Computed values

CdHgTe2 (P3m1), +0.5% uniaxial strain along [11-20]; DFT (PBEsol); strain energy per atom 0.088 meV per atom; uniaxial tensile stress (negative in compression) 0.171 GPa
GST124, sheet, uniaxial ΔL/L0 = -1% along the in-plane direction orthogonal to a shortest lattice vector; DFT (PBEsol) (remark: doubtful); ionization energy 4.48 eV
K2Zn6O7 (P42/mnm), +0.75% biaxial strain in the (100) plane; SevenNet-l3i5 (machine-learned potential); average volume per atom 13.8 Å³/atom [observed: unstrained K2Zn6O7 (P42nm): volume = 13.20 Å³/atom (diffraction)]
Ge4SSeTe2, sheet, +2% biaxial strain in its plane; DFT-LDA; ionization energy 4.57 eV
Pt5InSi (P4/mmm); PET-OMat-S (machine-learned potential) (remark: without LO-TO splitting); top zone-centre optical mode 355 1/cm
AlScN2 (P-6m2), using the GaAlN2 cell parameters; GW (G0W0 from PBEsol); theoretical direct gap Eg,dir 3.628 eV
PdRuMn6N2 (P4/mmm), (001) in-plane biaxial strain of -0.75%; DFT (PBE) (remark: doubtful); average volume per atom 11.6 Å³/atom
Al2BN3, sheet, biaxial strain ε∥ = -2%; DFT (PBEsol); strain energy per atom 24.87 meV per atom; mean in-plane stress (σxx + σyy)/2 (negative in compression) -5.621 N/m